First-principles data

formula & symmetry & case & observed & theory & remark & result \\
\hline
tetragonal Fe2YSrO5 & P4/mmm, no. 123 & - & - & DFT-PBEsol & - & magnetic moment per atom 0.72 Bohr magnetons per atom \\
trigonal ReMoS3Se & P3m1, no. 156 & - & - & DFT (LDA) & - & magnetic moment per atom 0.00 Bohr magnetons per atom \\
tetragonal MnWTi & I4mm, no. 107 & biaxially strained by +1% in the (110) plane & - & SevenNet-0 (machine-learned potential) & doubtful: it relaxed to a cell whose proportions differ from the given one's by over 8% & energy difference ΔE with respect to the unstrained lattice 2.119 meV/atom; average in-plane stress (tensile positive) 2.153 GPa \\
tetragonal Zn3Ti2Hf & P4/mmm, no. 123 & - & - & HSEsol & - & wavenumber of the lowest-lying optical phonon at the Brillouin zone centre (negative if imaginary) 103.0 cm^-1 \\
tetragonal ordered AlP0.2Sb0.8 & I-4, no. 82 & under 1.5 GPa pressure & - & PET-MAD-S 1.6 (machine-learned potential) & - & mean atomic volume 26.7 A^3/atom \\
monoclinic PtCoSi2 & P21, no. 4 & - & - & WC & doubtful: it includes the strain energy of another functional's geometry & heat of formation -0.47 eV per atom \\
MgLa2O4 & Cmce & - & - & SevenNet-0+D3(BJ) (machine-learned potential) & - & heat of formation -3.31 eV per atom \\
tetragonal Cd3SnSSe3 & I4mm, no. 107 & - & - & MACE-MPA-0 (machine-learned potential) & - & heat of formation -0.48 eV per atom \\
orthorhombic AuCs3Ge4 & Pmmn, no. 59 & - & - & LAK & - & m_e* 0.75 m_0 \\
monoclinic ordered Sn0.5Ge0.5Si2N4 & Pm, no. 6 & uniaxial strain ∥ [100]: +1% & - & DFT-PBEsol & - & m_e* 0.43 m_0 \\
TaVCo2 & P21/m & at 4 GPa & - & DFT-r2SCAN & - & cell length a 4.812 Å; b-axis length 3.835 Å; c 5.806 Å; mass per unit volume 11.39 g/cm³; average distance from each atom to its closest neighbor 2.405 Å; minimum first-shell coordination distance d_min of Ta 2.478 Å \\
Ti3V3MoMn & R-3 & - & - & DFT-r2SCAN & - & mass per unit volume 6.396 g/cm³; average distance from each atom to its closest neighbor 2.431 Å; cell length a 6.662 Å; c 18.13 Å; average distance from the Mn site to its 12 nearest neighbors 2.716 Å \\
MgTiFe4 & F-43m & - & - & SevenNet-0 (machine-learned potential) & - & bulk modulus K 145 GPa \\
cubic NiScLiSi & F-43m, no. 216 & - & - & MACE-MPA-0 (machine-learned potential) & - & G_VRH 80.71 GPa; E_VRH 194.8 GPa; C11 186.3 GPa; C12 72.95 GPa; C44 102.3 GPa; Hill-averaged Poisson ratio 0.207 \\
monoclinic Fe2Te3O12 & P21/c, no. 14 & - & - & HISS & not the ground state & magnetic moment per atom 0.59 Bohr magnetons per atom \\
tetragonal IrNb & P4/mmm, no. 123 & - & volume = 15.67 Å³/atom (diffraction) & DFT (LDA) & - & mean atomic volume 15.3 A^3/atom \\